With optB86b-vdW, we obtain for La<sub>4</sub>Cu<sub>6</sub>MnS<sub>10</sub> (P-1) a spin magnetic moment μ<sub>S</sub> on the manganese atom of 4.13 μ_B. Calculations on beta-MnS (F-43m) with vdW-DF-cx yield a spin magnetic moment μ<sub>S</sub> on the manganese atom of 3.75 μ_B. In experiments on it, the ordered moment is 5 μB (β, zinc blende, for Mn). With DFT-r2SCAN, we obtain for Mn<sub>3</sub>Sn (P6<sub>3</sub>/mmc) a spin magnetic moment μ<sub>S</sub> on the manganese atom of 3.92 μ_B. As measured, it has an ordered moment of 3 μB (for Mn, by neutron diffraction). With revPBE+D3, we obtain for K<sub>2</sub>Mn(SO<sub>4</sub>)<sub>2</sub>·2H<sub>2</sub>O (P-1) (remark: D3 may have made this false) a spin magnetic moment μ<sub>S</sub> on the manganese atom of 4.20 μ_B. With DFT-HSE06, we obtain for h-YMnO<sub>3</sub> (P6<sub>3</sub>cm) a spin magnetic moment μ<sub>S</sub> on the manganese atom of 3.24 μ_B. In experiments on it, the ordered moment is 2.9 μB (hexagonal, for Mn, 30 K, neutron powder diffraction). Calculations on chalcopyrite MnGeAs<sub>2</sub> with HSE06+D3 yield a spin magnetic moment μ<sub>S</sub> on the manganese atom of 4.25 μ_B. With PBE0, we obtain for MnSiO3 (P21/c) a spin magnetic moment μ<sub>S</sub> on the manganese atom of 4.24 μ_B. Calculations on Ru2MnGe (Fm-3m) with r2SCAN+rVV10 yield a spin magnetic moment μ<sub>S</sub> on the manganese atom of 3.35 μ_B. Measurements on it find an ordered moment of 3.8 μB (for Mn, neutron diffraction).